First-principles data

Crystal	Symmetry	Case	Functional	Remark	Result	expt.
cubic perovskite RbMgF3	Pm-3m	-	DFT-PBE	-	lattice parameter a 4.123 angstrom	-
TaNb2N3	P-6m2	C_N center (next to 6 Nb), substitution level 1/12	DFT-PBEsol	-	lattice parameter a 2.938 angstrom; cell length c 8.574 angstrom; mean dopant-site bond length (CN = 6) 2.214 angstrom; volume change per atom 0.348 %	-
baddeleyite-type TaNO	-	F_O center, substitution level 1/8	DFT-r2SCAN	-	lattice parameter a 4.991 angstrom; b-axis lattice constant 5.049 angstrom; cell length c 5.213 angstrom; mean dopant-site bond length (CN = 3) 2.187 angstrom; volume change per atom 0.578 %	-
alpha-Si3N4	P31c	C substituting for N (site 3 of 4), 1 in 16	DFT-PBE	-	lattice parameter a 7.821 angstrom; cell length c 5.690 angstrom; mean dopant-site bond length (CN = 3) 1.815 angstrom; volume change per atom 1.319 %	-
HfZrS4	P-3m1	-	PBE+D3(BJ)	-	lattice parameter a 3.619 angstrom; cell length c 22.92 angstrom	-
ZrO2	P42/nmc	La substituting for Zr, 1 in 8	DFT-PBEsol	-	lattice parameter a 3.649 angstrom; cell length c 5.240 angstrom; mean dopant-site bond length (CN = 4) 2.383 angstrom; volume change per atom 4.850 %	-
Al3PAs2	P3m1	Te_P center, in-plane biaxial strain of +1.2%, (0001) orientation (pseudocubic {111}), 1-in-4 substitution	DFT-PBEsol	-	lattice parameter a 4.015 angstrom; cell length c 9.747 angstrom; mean dopant-site bond length (CN = 4) 2.714 angstrom; volume change per atom 0.992 %	-
TiNiSi2	Pmmn	-	DFT-PBEsol	-	lattice parameter a 3.847 angstrom; b-axis lattice constant 5.597 angstrom; cell length c 4.852 angstrom; density ρ 5.173 g/cm³; average nearest-neighbour interatomic distance 2.373 angstrom; smallest interatomic separation 2.297 angstrom	-
Pb5CdS5Te	P1	-	DFT-PBE	-	lattice parameter a 4.302 angstrom; b-axis lattice constant 7.350 angstrom; cell length c 11.51 angstrom	-
InGaPSb	P3m1	Si_P center (next to 1 Ga and 3 In), substitution level 1/8	DFT-PBEsol	-	lattice parameter a 4.201 angstrom; cell length c 14.11 angstrom; mean dopant-site bond length (CN = 4) 2.494 angstrom; volume change per atom -0.036 %	-
Ta2W2Se5Te3	P3m1	-	PBE+D3(BJ)	-	lattice parameter a 3.407 angstrom; cell length c 26.29 angstrom	-
ordered Ge0.1Si0.9	R3m	Ga_Si center (site 5 of 9), substitution level 1/36	DFT-PBEsol	-	lattice parameter a 3.857 angstrom; cell length c 47.41 angstrom; mean dopant-site bond length (CN = 4) 2.407 angstrom; volume change per atom 0.302 %	-
SnSi2Ge3	P1	In substituting for Sn (site 2 of 2), 1 in 4	DFT-PBEsol	-	lattice parameter a 3.996 angstrom; b-axis lattice constant 7.091 angstrom; cell length c 10.76 angstrom; mean dopant-site bond length (CN = 4) 2.558 angstrom; volume change per atom -0.455 %	-
ordered Sn0.5Ge0.5Se	Pmn2_1	-	rVV10	-	lattice parameter a 4.085 angstrom; b-axis lattice constant 11.53 angstrom; cell length c 4.578 angstrom	-
MgAu2PbSn2	R3m	In_Pb center, substitution level 1/4	DFT-PBEsol	-	lattice parameter a 4.622 angstrom; cell length c 23.29 angstrom; mean dopant-site bond length (CN = 10) 3.150 angstrom; volume change per atom -1.403 %	-
Zr3CN2	P-1	B_C center, substitution level 1/4	DFT-PBE	-	lattice parameter a 3.288 angstrom; b-axis lattice constant 5.701 angstrom; cell length c 8.690 angstrom; mean dopant-site bond length (CN = 6) 2.336 angstrom; volume change per atom 0.963 %	-
WTiTe4	-	two-dimensional structure	DFT-PBEsol	doubtful	lattice parameter a 3.473 angstrom	-
ordered GeS0.25Te0.75	Pm	Bi_Te center (site 1 of 3), 8.33% Bi-doped	DFT-PBEsol	-	lattice parameter a 4.200 angstrom; b-axis lattice constant 4.053 angstrom; cell length c 11.72 angstrom; mean dopant-site bond length (CN = 6) 2.949 angstrom; volume change per atom -0.106 %	-
NiAl3	R-3m	-	DFT-PBE	-	lattice parameter a 2.863 angstrom; cell length c 24.64 angstrom	-
Fe4Co3Pt	P4/mmm	-	DFT-PBE	-	lattice parameter a 5.827 angstrom; cell length c 2.881 angstrom; density ρ 10.11 g/cm³; average nearest-neighbour interatomic distance 2.471 angstrom; average distance d_avg from Co to the 8 nearest atoms 2.486 angstrom	-
VSeO4	P21/c	-	DFT-PBEsol	-	lattice parameter a 3.935 angstrom; b-axis lattice constant 9.816 angstrom; cell length c 7.967 angstrom; β (conventional cell) 99.59 deg	a = 4.017, b = 9.788, c = 8.001 Å (on the paper's own axes)
ZrWC	P3m1	-	DFT-r2SCAN	-	lattice parameter a 3.139 angstrom; cell length c 5.069 angstrom	-
GeBiSbTe4	R3m	-	rev-vdW-DF2	-	lattice parameter a 4.315 angstrom; cell length c 41.53 angstrom	-
AlBN2	-	Zn substituting for B in a sheet, 1 in 8	DFT (LDA)	-	lattice parameter a 2.801 angstrom; b-axis lattice constant 4.987 angstrom; z_max − z_min of the atomic positions 0.000 angstrom; mean dopant-site bond length (CN = 3) 1.851 angstrom; relative variation of the area per atom 2.813 %	-